Computed values

[GGA-PBEsol] VHf₄N₄ in I4/m: average DOS within approximately ±0.2 eV of the Fermi level = 0.382 states/eV per atom, G_H = 146.6 GPa, isotropic Young's modulus in the Voigt–Reuss–Hill (VRH) scheme = 365.8 GPa, elastic modulus C11 = 440.4 GPa, elastic modulus C12 = 187.6 GPa, elastic modulus C13 = 92.77 GPa
[GGA-PBEsol] D022 vanadium trialuminide(100) in I4/mmm, d_slab = 5.6 Å: net spin moment = 0.10 μB per atom
[HSE] ReTl₂Cl₂Br₄(001) in C2/m, d_slab = 17.7 Å (remark: not the ground state): net spin moment = 0.33 μB per atom
[MACE-MPA-0 (machine-learned potential)] Zn₃Hg₂MgCaS₇ in Cm: heat of formation = -0.83 eV atom⁻¹
[HSE] AlLiFr₂F₆ in P-3m1, neutral native F interstitial, cell size N_atoms = 30: maximum change in position of a host atom = 0.246 Å
[PBEsol+DMFT] Mn₂As (dimanganese arsenide) in F-43m, (110) facet, d_slab = 5.8 Å: long-time d-shell moment in the paramagnet (maximum over sites) = 3.254 Bohr magnetons, maximum instantaneous local moment of a d shell = 3.476 Bohr magnetons
[DD-RSH-CAM] InHg₂RbTe₄ in I222: theoretical largest gap near E_F = 2.211 eV, theoretical E_gap (HOMO-LUMO) = 2.211 eV
[HSE] 3R-copper indium oxide: cell parameter a = 3.310 Å, lattice parameter c = 17.34 Å, density ρ = 6.368 g/cm^3, nearest-neighbor distance averaged over all atoms = 1.924 Å, mean separation ⟨d⟩ between indium and its 6 closest neighbors = 2.182 Å [lab value: a = 3.292, c = 17.388 Å (diffraction)]